r2SCAN meta-GGA gives MgSeO4 [Cmcm] (no spin) a cell volume per atom of 12.1 Å3/atom.
Experiment gives LaAlO3 (R-3c) a volume of 10.85 Å³/atom (diffraction). r2SCAN meta-GGA gives rhombohedral LaAlO3 a cell volume per atom of 10.9 Å3/atom.
r2SCAN meta-GGA predicts that Mo2NiP [P21/m, no. 11] has a cell volume per atom of 13.4 Å3/atom.
r2SCAN meta-GGA gives PuHgBi2 [P4/mmm, no. 123] a cell volume per atom of 27.9 Å3/atom.
Experimentally, Tl2O3 (Ia-3) has a volume of 14.65 Å³/atom (diffraction). r2SCAN meta-GGA gives Tl2O3 [Ia-3, no. 206] a cell volume per atom of 14.9 Å3/atom.
r²SCAN+rVV10 predicts that RbNaPdSb2 [Cmcm, no. 63] has a cell volume per atom of 30.2 Å3/atom.
In experiments on NdCuO2 (R-3m), the volume is 16.99 Å³/atom (diffraction). r2SCAN meta-GGA predicts that delafossite-type NdCuO2 has a cell volume per atom of 17.2 Å3/atom.
In the lab, Li2CdGeO4 (Pmn21) shows a volume of 11.65 Å³/atom (diffraction). r2SCAN meta-GGA predicts that wurtz-stannite Li2CdGeO4 has a cell volume per atom of 11.7 Å3/atom.
Experiment gives La2ZnTiO6 (P21/c) a volume of 12.33 Å³/atom (diffraction). HSEsol predicts that La2ZnTiO6 [P21/c] has a cell volume per atom of 12.0 Å3/atom.
In experiments on RuSe2 (Pa-3), the volume is 17.41 Å³/atom (diffraction). r2SCAN meta-GGA predicts that RuSe2 [Pnnm, no. 58] has a cell volume per atom of 18.4 Å3/atom.
r2SCAN meta-GGA predicts that BiMn2O6 [P-31m] has a cell volume per atom of 11.1 Å3/atom.
HSE06 hybrid DFT predicts that K2SiS3 [P-1, no. 2] has a cell volume per atom of 28.0 Å3/atom.
r2SCAN meta-GGA gives HfZr5C5 [Cm, no. 8] a cell volume per atom of 14.2 Å3/atom.
HSEsol gives Ca8Y7Bi8AlSe32 [Cm, no. 8] a cell volume per atom of 27.8 Å3/atom.
r²SCAN+rVV10 predicts that Ca35WN12Te18 [P1] has a cell volume per atom of 24.6 Å3/atom.
r2SCAN meta-GGA gives Y16Rh15Sn [Fm-3m] a cell volume per atom of 20.4 Å3/atom.